Simulation summary

HSE06+D3 predicts that tetragonal thorium oxytelluride (space group P4/nmm) has a calculated lowest direct bandgap of 0.54 eV. Measurements on ThOTe (P4/nmm) find an optical gap of 1.45 eV (at an unstated temperature, by optical absorption, on a single crystal).
QSGW gives defect stannite In₂HgTe₄ (using the r2SCAN-rVV10 relaxed structure) a calculated lowest direct bandgap of 1.56 eV. Experimentally, it has a band gap of 0.9 eV (defect stannite, single crystal, 300 K, direct, E perpendicular to c, electroreflectance).
r²SCAN+D4 predicts that β-K2SO4-type thallium(I) selenate has a calculated lowest direct bandgap of 3.81 eV.
PBE0 gives monoclinic Pb₇O₇BBr₃ (space group C2/c) (geometry optimized with r2SCAN) a calculated lowest direct bandgap of 3.54 eV.